{"compound": "TlIn3AsP3", "space_group": "Pmm2", "method": "r²SCAN+rVV10", "volume per atom [Å^3/atom]": 27}
{"compound": "Si3(BO3)4", "space_group": "I-43d", "method": "r²SCAN+rVV10", "volume per atom [Å^3/atom]": 13}
{"compound": "Pd4H3", "space_group": "R-3m", "method": "GGA-PBEsol", "volume per atom [Å^3/atom]": 9}
{"compound": "Ca3Hg4Po", "space_group": "P-3m1", "method": "r²SCAN", "volume per atom [Å^3/atom]": 29}
{"compound": "AgIr2S4", "space_group": "P2/m", "method": "r²SCAN", "volume per atom [Å^3/atom]": 22}
{"compound": "Hg2Zn2(SO4)3", "space_group": "C2/c", "method": "r²SCAN", "volume per atom [Å^3/atom]": 15}
{"compound": "germanium monoselenide (GeSe)", "space_group": "Cmcm", "measured": "GeSe (Pnma): volume = 22.91 Å³/atom (diffraction)", "method": "r²SCAN+rVV10", "volume per atom [Å^3/atom]": 23}
{"compound": "CaRh3B2", "space_group": "P6/mmm", "measured": "volume = 12.98 Å³/atom (diffraction)", "method": "r²SCAN", "volume per atom [Å^3/atom]": 13}
{"compound": "Cu2SiTe3", "space_group": "Imm2", "method": "r²SCAN", "volume per atom [Å^3/atom]": 26}
{"compound": "Bi2InGaO6", "space_group": "R3", "method": "r²SCAN", "volume per atom [Å^3/atom]": 13}
{"compound": "HgCl2·H2O", "space_group": "P21", "method": "r²SCAN+rVV10", "volume per atom [Å^3/atom]": 17}
{"compound": "potassium formate (KHCO2)", "space_group": "Cmcm", "method": "r²SCAN", "volume per atom [Å^3/atom]": 14}
{"compound": "BaCu2P4", "space_group": "Fddd", "method": "r²SCAN", "volume per atom [Å^3/atom]": 19}
{"compound": "ZnC4O4", "space_group": "I-4", "method": "r²SCAN+rVV10", "volume per atom [Å^3/atom]": 11}
{"compound": "monoclinic niobium ditelluride", "measured": "volume = 26.20 Å³/atom (diffraction)", "method": "r²SCAN+rVV10", "volume per atom [Å^3/atom]": 27}
{"compound": "BaAgSF", "space_group": "P4/nmm", "method": "r²SCAN+rVV10", "volume per atom [Å^3/atom]": 21}